Calculated properties

Within hybrid DFT (HSE06), chalcopyrite zinc tin diphosphide (I-42d) is found to have a magnetic moment of 0.00 μB per atom.
Gd3W2P3N12 (Ia-3d) was studied in DFT (r2SCAN) (remark: the magnetic order is undecided), where its magnetic moment equals 0.00 μB per atom.
In2AlAsSe3 (P2221) was studied in r²SCAN+rVV10 (remark: without LO-TO splitting), where its highest zone-center phonon equals 443 cm⁻¹.
Cu2GeO4 (I4_1/amd) (temperature: 300) was studied in Boltzmann equation in PET-MAD, on a structure that the potential relaxed and DFT didn't, where its mean lattice thermal conductivity at 300 K by the Boltzmann equation in a learned potential equals 13.74 W/(m K), its lattice thermal conductivity in its best direction at 300 K by the Boltzmann equation in a learned potential equals 18.42 W/(m K), its lattice thermal conductivity in its worst direction at 300 K by the Boltzmann equation in a learned potential equals 4.38 W/(m K), its ratio of the best direction's lattice thermal conductivity to the worst's at 300 K by the Boltzmann equation in a learned potential equals 4.20, its mean lattice thermal conductivity with one isotope of each element at 300 K by the Boltzmann equation in a learned potential equals 13.95 W/(m K) and its mean width of the phonons, as a share of their frequency, at 300 K by the Boltzmann equation in a learned potential equals 1.32 %.
ZnAlSbTe (P3m1) was studied in r²SCAN+rVV10, where its shear modulus equals 28 GPa and its Young's modulus equals 71 GPa.
SrHg4Cd (P-6) (start: r²SCAN) was studied in G0W0@r²SCAN, where its lifetime of electrons at 2 eV by G0W0 equals 9.0 fs, its inelastic mean free path of electrons at 2 eV by G0W0 equals 6.1 nm, its lifetime of holes at 2 eV by G0W0 equals 7.0 fs, its inelastic mean free path of holes at 2 eV by G0W0 equals 5.2 nm and its inelastic mean free path of electrons at 5 eV by G0W0 equals 1.0 nm.
Within Ziman's formula (on r²SCAN's electron-phonon coupling, with PBEsol's spin-orbit correction), OsIr3Al4 (Im-3m) (spin-orbit: if heavy) is found to have a rise of the phonon-limited resistivity with temperature at 300 K in r2SCAN, with any correction for spin-orbit coupling of 0.397 % per K.
Within DFT (r2SCAN), LiZn3 (P-3m1) is found to have a density of 5.72 g/cm³, a cohesive energy of 1.64 eV/atom and a states at Fermi level of 0.19 per eV per atom.
Ca2Cu3Zn8Al6 (R-3m) was studied in DFT (r2SCAN), where its shear modulus equals 60 GPa and its Young's modulus equals 147 GPa.
Zr2AlC MAX phase (P6_3/mmc) was studied in DFT (r2SCAN), where its resistivity at 300 K of a square wire 8 nm wide in r2SCAN, with any correction for spin-orbit coupling equals 28.3 μΩ cm, its Drude lifetime of the electrons at 300 K in r2SCAN, with any correction for spin-orbit coupling equals 13.7 fs, its phonon-limited resistivity at 77 K by Ziman's formula in r2SCAN, with any correction for spin-orbit coupling equals 3.43 μΩ cm, its plasma energy in r2SCAN, with any correction for spin-orbit coupling equals 3.90 eV, its rise of the phonon-limited resistivity with temperature at 300 K in r2SCAN, with any correction for spin-orbit coupling equals 0.382 % per K and its ratio of the highest to the lowest resistivity by direction equals 4.60.
Within DFT (LDA), MnB4 (P21/c) is found to have a bulk modulus of 303 GPa. Experiment gives MnB4 (P21/c) a bulk modulus of 254 GPa (monoclinic, Peierls-distorted, synchrotron powder X-ray diffraction in diamond anvil cell).
Within linear response in r²SCAN, VSi2 (vanadium disilicide) (Fddd) (spin-orbit: if heavy) is found to have an electron-phonon coupling λ of 0.27.
Li4Ta4Co4NiGe5 (I-4) was studied in DFT (r2SCAN), where its shear modulus equals 95 GPa and its Young's modulus equals 237 GPa.
MgScTi6N8 (Fm-3m) was studied in DFT (r2SCAN), where its width of the hyperbolic range of photon energy equals 0.00 eV, its chroma C* equals 18, its lightness L* equals 52, its redness a* equals 17, its yellowness b* equals -4 and its least plasma energy over polarisations equals 5.78 eV.
The (01-12) surface of ZrNb2C3 (P-3m1) was studied in DFT (r2SCAN), where its work function equals 3.46 eV.
PdPt3Se4 (P4_2/m) was studied in DFT (r2SCAN), where its volume equals 19.8 Å³ per atom.